Calculations on BaMnSb2 (I4/mmm) with DFT-PBEsol (remark: not the ground state) yield a D(E) averaged from about 0.2 eV below to about 0.2 eV above E$_F$ of 0.809 states/eV per atom, a degree of spin polarisation around E$_F$ of -21.11 % and a maximum spin magnetic moment on a single atom of 3.792 Bohr magnetons. Measurements on BaMnSb2 (I4/mmm) find an ordered moment of 3.95 μB (for Mn, at 4 K, by neutron diffraction, on a single crystal).
Calculations on Al4P2AsSb (Pmm2) (-1% biaxial strain in the (010) plane) with GFN1-xTB (tight binding) (remark: without LO-TO splitting) yield a highest phonon wavenumber at q = 0 (without LO–TO splitting) of 415 cm^-1.
Calculations on a nanosheet of Sb with DFT (LDA) yield an EA of 3.9 eV.
With PET-OMat-S (machine-learned potential), we obtain for paraelectric LiNbO$_3$ (ε$_{biax}$ = +1.5% in the (11$\bar{2}$0) plane) a cell volume per atom of 11 A^3/atom. In experiments on unstrained LiNbO3 (R-3c), the volume is 10.29 Å³/atom (diffraction).
With DFT-r2SCAN, we obtain for ordered Sn$_{0.25}$Si$_{0.75}$ (P3m1) (pressure: 6 GPa) a lattice parameter along the a axis of 3.906 Å, a c of 26.34 Å, a mass per unit volume of 3.874 g cm⁻³, an average nearest-neighbor distance of 2.382 Å, a distance from tin to the closest atom in its first coordination shell of 2.471 Å and a maximum distance from Sn to its first-shell neighbors of 2.669 Å.
Calculations on AlGaZnO$_4$ (R3m) with DFT-PBEsol yield a cell volume per atom of 10 A^3/atom.
With RPBE, we obtain for a nanosheet of VSSe (in the TiSSe lattice) (remark: doubtful) a vacuum work function of 5.4 eV.
With PET-OMAD-S+D3(BJ) (machine-learned potential), we obtain for WMoSe4 (Pmmn) (-4.5% uniaxial strain along [001]) (remark: without LO-TO splitting) a highest phonon wavenumber at q = 0 (without LO–TO splitting) of 353 cm^-1.
Calculations on normal spinel MgAl$_2$O$_4$ (ε$_{biax}$ = -1.5% in the (001) plane) with PET-OMat-S (machine-learned potential) yield a strain-induced change in total energy of 3.591 meV/atom and a mean biaxial stress (tension positive) of -3.760 GPa.
Calculations on Ge3Si7 (R3m) with HSEsol yield a calculated electronic band gap of 1.0 eV. Experiment gives Si0.7Ge0.3 (alloy, amorphous) an optical gap of 1.55 eV (film, hydrogenated (a-Si1-xGex:H), glow discharge).
Calculations on a nanosheet of Pt$_3$SSe$_5$ with revTPSS (remark: doubtful) yield an ionization potential of 5.7 eV.
Calculations on L12 ScGa3 (Pm-3m) with r2SCAN+rVV10 yield a B$_0$ of 86 GPa.
Calculations on YPtSn (F$\bar{4}$3m) with PET-OMat-S (machine-learned potential) yield a cell volume per atom of 25 A^3/atom.
Calculations on W (Im$\bar{3}$m) with DFT-r2SCAN yield a D(E) averaged from about 0.2 eV below to about 0.2 eV above E$_F$ of 0.384 states/eV per atom, a mean Fermi speed of 8.398 10⁵ m/s, a VRH shear modulus G of 161.0 GPa, a Hill Young's modulus E$_H$ of 413.7 GPa, a C$_{11}$ of 553.1 GPa and a C$_{12}$ of 204.7 GPa. As measured, W (Im-3m) has a shear modulus of 150 GPa (soft), a Young's modulus of 390 GPa (fibre, tensile), a C11 of 512.6 GPa (single crystal, 293 K, ultrasonic) and a C12 of 198 GPa (bcc, single crystal, 298 K).
With SCAN, we obtain for LaTi$_2$BiO$_6$ (R32) ((0001) in-plane biaxial strain of +1.6%, no out-of-plane cell relaxation) a D(E) averaged from about 0.2 eV below to about 0.2 eV above E$_F$ of 0.378 states/eV per atom.
With DFT-PBE, we obtain for rock-salt TaC (Fm-3m) a B$_0$ of 328 GPa. In the lab, it shows a bulk modulus of 283 GPa (rock salt, single crystal, from measured single-crystal elastic constants).
With DFT (LDA), we obtain for KSrFe$_4$As$_4$ (C2/m) (uniaxially strained by +1% along [001]) a D(E) averaged from about 0.2 eV below to about 0.2 eV above E$_F$ of 0.780 states/eV per atom.
With DFT-PBE, we obtain for NbTi3O8 (P2/m) (remark: doubtful) a D(E) averaged from about 0.4 eV below to about 0.4 eV above E$_F$ of 0.345 states/eV per atom.
Calculations on CrIr$_3$Si$_4$ (R3) with PET-OMat-S (machine-learned potential) yield a VRH shear modulus G of 47.27 GPa, a Hill Young's modulus E$_H$ of 126.8 GPa, a C$_{11}$ of 239.8 GPa, a C$_{12}$ of 98.35 GPa, a C$_{13}$ of 66.04 GPa and a C$_{33}$ of 253.0 GPa.
Calculations on In$_4$AuSb$_5$ (R3m) (in the In$_4$GaSb$_5$ lattice) with DFT-PBE yield a D(E) averaged from about 0.2 eV below to about 0.2 eV above E$_F$ of 0.438 states/eV per atom.
With PBE+D3(BJ), we obtain for GaAl$_{11}$ (Amm2) (applied [010]–[001] shear of +2.25%) a D(E) averaged from about 0.4 eV below to about 0.4 eV above E$_F$ of 0.380 states/eV per atom.
Calculations on Mo$_5$RuAl$_2$ (P$\bar{4}$m2) (ε$_{biax}$ = +0.8% in the (110) plane) with DFT-PBE (remark: doubtful) yield a D(E) averaged from about 0.2 eV below to about 0.2 eV above E$_F$ of 0.598 states/eV per atom.
With DFT (LDA), we obtain for ZnSiN$_2$ (P$\bar{6}$m2) an enthalpy of formation of 0.1 eV per atom.
Calculations on Mo2Pd3 (Cmcm) with PW91 (remark: doubtful: the average over energy may be far from the value at the Fermi level itself, and can even change the other way) yield a D(E) averaged from about 0.4 eV below to about 0.4 eV above E$_F$ of 0.829 states/eV per atom.